crystal & symmetry & system & theory & remark & result & lab value \\
\hline
ZrIrRhIn & I-4m2 & - & MACE-MPA-0 (machine-learned potential) & - & softest optical mode frequency at q = 0 (negative if unstable) 110.6 1/cm & - \\
InGa5Bi6 & P3m1 & - & optPBE-vdW & doubtful: differences from other cells or methods may come from unequal k-meshes, smearings or other settings & softest optical mode frequency at q = 0 (negative if unstable) 18.61 1/cm & - \\
Cs4Pt2S2TeSe & Cm & P = 2 GPa & GGA-PBEsol & - & softest optical mode frequency at q = 0 (negative if unstable) 39.50 1/cm & - \\
Pb3Sn2Se2Te3 & R3m & - & GGA-PBEsol & - & softest optical mode frequency at q = 0 (negative if unstable) 34.14 1/cm; direction-averaged lattice contribution to the thermal conductivity at 300 K 1.147 W/(m·K); lattice thermal conductivity perpendicular to the c axis at 300 K 1.157 W/(m·K); phonon thermal conductivity along the c-axis at 300 K 1.126 W/(m·K); isotropic average of the lattice thermal conductivity tensor at 300 K in the absence of isotopic disorder 1.149 W/(m·K) & Pb0.6Sn0.4Te0.6Se0.4 (alloy, Fm-3m): thermal conductivity 0.46 W/(m K) (295 K, less the electrons' part) \\
InBiO2 & P6_3/mmc & - & SevenNet-0 (machine-learned potential) & - & softest optical mode frequency at q = 0 (negative if unstable) 22.04 1/cm & - \\
Sc2Te2Se & Cc & +1.5% shear strain between [010] and [001] & PET-OMat-S (machine-learned potential) & - & softest optical mode frequency at q = 0 (negative if unstable) 54.66 1/cm & - \\
MoSi2-type Au2Al & I4/mmm & - & r²SCAN & - & softest optical mode frequency at q = 0 (negative if unstable) 86.25 1/cm & - \\
InPCl6 & P312 & - & rVV10 & - & softest optical mode frequency at q = 0 (negative if unstable) -37.68 1/cm & - \\
InGa2AsSb2 & Cm & - & r²SCAN & - & softest optical mode frequency at q = 0 (negative if unstable) 49.25 1/cm; direction-averaged lattice contribution to the thermal conductivity at 300 K 13.42 W/(m·K); isotropic average of the lattice thermal conductivity tensor at 300 K in the absence of isotopic disorder 13.55 W/(m·K) & - \\
Ba2LuPO6 & Fm-3m & - & GGA-PBEsol & - & softest optical mode frequency at q = 0 (negative if unstable) 136.2 1/cm & - \\
Ru3As2 & P-3m1 & - & HSE & - & softest optical mode frequency at q = 0 (negative if unstable) 133.2 1/cm & - \\
Mg2GaSi & Amm2 & under uniaxial strain of -0.75% in the [100] direction & HSE & - & softest optical mode frequency at q = 0 (negative if unstable) 129.5 1/cm & - \\
HfNbV4 & F-43m & - & HSE & - & softest optical mode frequency at q = 0 (negative if unstable) 95.20 1/cm & - \\
Na2YKI5Br & P1 & - & PET-OMat-S (machine-learned potential) & - & softest optical mode frequency at q = 0 (negative if unstable) 30.86 1/cm & - \\
CsRbLi2Hg2S4 & Cmm2 & - & GGA-PBEsol & - & softest optical mode frequency at q = 0 (negative if unstable) 30.39 1/cm; orientationally averaged electronic relative permittivity εr,∞ 4.626; orientationally averaged refractive index in the long-wavelength limit 2.151 & - \\
Cu2MgGeS2Te2 & Fmm2 & - & GGA-PBEsol & - & softest optical mode frequency at q = 0 (negative if unstable) 47.90 1/cm & - \\